Simulation summary

Task: estimate the SevenNet-l3i5 (machine-learned potential) result for NbMo3 (P2/m).
Answer: shear modulus (Hill average) 45.21 GPa, Young's modulus (Hill average) 127.9 GPa, Poisson's ratio (Hill average) 0.414, longitudinal speed of sound in a polycrystal 5.662 km/s, transverse speed of sound in a polycrystal 2.167 km/s and elastic Debye temperature 287.9 K

Q: What does PBEsol give for hexagonal lanthanum oxysulfide ((0001) in-plane biaxial strain of +0.8%)?
A: The hole mass (harmonic mean over directions) is 1.664 m_e, the energy relative to the unstrained cell is 1.413 meV/atom and the mean in-plane stress, positive in tension is 1.467 GPa.

Task: estimate the PBEsol result for NbMoN2 (Pmm2).
Answer: density 8.776 g/cm³, mean distance to the nearest neighbour 2.187 Å, lattice constant a 2.835 Å, lattice constant b 2.889 Å, lattice constant c 5.009 Å and mean distance from the Nb site to its 6 nearest neighbours 2.195 Å

Task: estimate the PBEsol result for Na3As-type lithium phosphide ((0001) in-plane biaxial strain of -2%).
Answer: lattice constant a 4.117 Å, density 1.559 g/cm³, shortest distance from P to its first shell of neighbours 2.377 Å and strain normal to the (0001) plane 0.166 %
In the lab, unstrained Li3P (Na3As type, P63/mmc) shows a = 4.26, c = 7.58 Å and a density of 1.43 g/cm³ (298 K).

Task: estimate the r2SCAN result for D022 NbAl3 (I4/mmm) (at 10 GPa) (remark: doubtful).
Answer: phonon-limited resistivity at 300 K 16.0 μΩ cm

Task: estimate the RPBE result for Ta (Im-3m).
Answer: density of states within about 0.2 eV of the Fermi level 1.296 states/eV per atom and mean Fermi velocity 6.130 10⁵ m/s

Q: What does PBEsol give for AlBaGeH (P3m1)?
A: The volume is 20.6 Å³/atom.
Experimentally, it has a volume of 21.32 Å³/atom (300 K, diffraction).

Q: What does PET-MAD-S 1.6 (machine-learned potential) give for cubic perovskite KTO?
A: The volume is 12.7 Å³/atom.
Experimentally, KTaO3 (Pm-3m) has a volume of 12.69 Å³/atom (298 K, diffraction).

Q: What does LDA give for cubic lithium iodide?
A: The bulk modulus is 26 GPa.
Experiment gives it a bulk modulus of 17.2 GPa (rock-salt).

Q: What does PBEsol give for HfSiC2 (R3m) (remark: doubtful)?
A: The mean electron mass is 0.43 m_e.

Task: estimate the PBEsol result for B1 yttrium arsenide.
Answer: volume 23.7 Å³/atom
In the lab, it shows a volume of 24.21 Å³/atom (diffraction).

Q: What does PBEsol give for hexagonal close-packed titanium?
A: The lattice constant a is 2.902 Å, the lattice constant c is 4.585 Å, the density is 4.753 g/cm³, the mean distance to the nearest neighbour is 2.840 Å, the shortest distance from Ti to its first shell of neighbours is 2.840 Å and the longest distance from Ti to its first shell of neighbours is 2.902 Å.
In the lab, it shows a = 2.95, c = 4.68 Å (hcp, 298 K) and a density of 4.51 g/cm³ (hex).

Q: What does PBE give for rock salt zirconium nitride?
A: The density of states within about 0.4 eV of the Fermi level is 0.320 states/eV per atom.

Q: What does PET-OMAD-S (machine-learned potential) give for rock salt rubidium iodide (Fm-3m)?
A: The shear modulus (Hill average) is 4.97 GPa, the Young's modulus (Hill average) is 12.95 GPa, the elastic constant C11 is 25.90 GPa, the elastic constant C12 is 3.55 GPa, the elastic constant C44 is 2.68 GPa and the Poisson's ratio (Hill average) is 0.304.
Experiment gives it a shear modulus of 5.03 GPa (NaCl structure, polycrystal, 298 K, Voigt-Reuss-Hill average of single-crystal constants, from single-crystal elastic constants), a Young's modulus of 13 GPa (polycrystal, 298 K), a C11 of 26.5 GPa (cubic, single crystal, 260 K), a C12 of 3.78 GPa (B1, single crystal, 298 K, adiabatic), a C44 of 2.81 GPa (single crystal, 240 K) and a Poisson's ratio of 0.303 (rock salt, 298 K, Hill average of measured single-crystal constants, ultrasonic pulse).

Task: estimate the MACE-MPA-0 (machine-learned potential) result for the zinc osmium oxide ZnOsO4 (P2/c) (remark: without LO-TO splitting).
Answer: top optical phonon 739 cm-1

Q: What does PBEsol give for intermetallic CaPt5 (P6/mmm)?
A: The resistivity times mean free path, ρλ (along c) is 8.535 10⁻¹⁶ Ω m².